- CsLaHf2S6 (P-31m, no. 162): DFT-HSE06 computed band-gap energy 3.0 eV
- SrNi4Sn2 (I4/mcm, no. 140): DFT-r2SCAN computed band-gap energy 0.0 eV
- FeCl3 (C2/c, no. 15): r²SCAN+U+rVV10 ΔH_f -1.0 eV/atom [experiment: FeCl3 (R-3): formation enthalpy -399.49 kJ/mol, or -1.0351 eV/atom (298.15 K)]
- LaPaO4 (P4/mmm, no. 123): DFT-r2SCAN volume per atom 14 Å3/atom
- CoFeF6 (P2/c, no. 13): r²SCAN+U crystal density 3.84 g cm⁻³, signed distance to the hull of all other phases (positive above) 2 meV/atom
- Ti3Sn2O8 (R-3m, no. 166): DFT-HSE06 computed min. direct gap 2.24 eV
- BaNiVS3 (Cmcm, no. 63): DFT-r2SCAN (remark: the magnetic order is undecided) largest atomic magnetic moment 2.01 μ_B, μ_0M_s 0.10 T, magnitude of the spin polarization at the Fermi level 100 %
- Co3MnF12 (P-1, no. 2): r²SCAN+U ΔH_f -2.3 eV/atom
- NaReO4 (I41/a, no. 88): DD-r²SCANH with spin-orbit coupling computed band-gap energy 7.3 eV
- Te3Cl2 (P21/c, no. 14): DFT-HSE06 computed min. direct gap 1.23 eV, computed fundamental gap including spin–orbit effects 1.01 eV [experiment: band gap 1.52 eV, optical gap 1.52 eV (single crystal, 300 K, allowed transition, optical absorption)]
- TlReO4 (I41/a, no. 88): DFT-r2SCAN crystal density 6.90 g cm⁻³, signed distance to the hull of all other phases (positive above) -171 meV/atom, cohesive energy of the solid 5.16 eV/atom [experiment: TlReO4 (phase not stated): density 6.89 g/cm³]
- Na5Mg2Mn5O14 (Cmcm, no. 63): r²SCAN+rVV10 computed min. direct gap 0.51 eV
- Co2TiGa (Fm-3m), substrate: Fe(001): DFT-r2SCAN in-plane strain for the best simple epitaxial match to the iron (001) substrate 1.5 %, misfit strain for the best symmetry-preserving match to Fe(001) 1.5 %, lattice mismatch strain with Fe(001) for the best simple match that retains symmetry 1.5 %, minimum matching area on Fe(001) within 2% lattice mismatch 16 Å²
- KCdP (P4/nmm, no. 129): HSEsol computed min. direct gap 1.27 eV, crystal density 4.04 g cm⁻³
- Sc3TiVSi3 (P-31m): DFT-PBE volume per atom 17 Å3/atom
- Na3Mn2O5 (P-1, no. 2): DFT-r2SCAN ΔH_f -2.0 eV/atom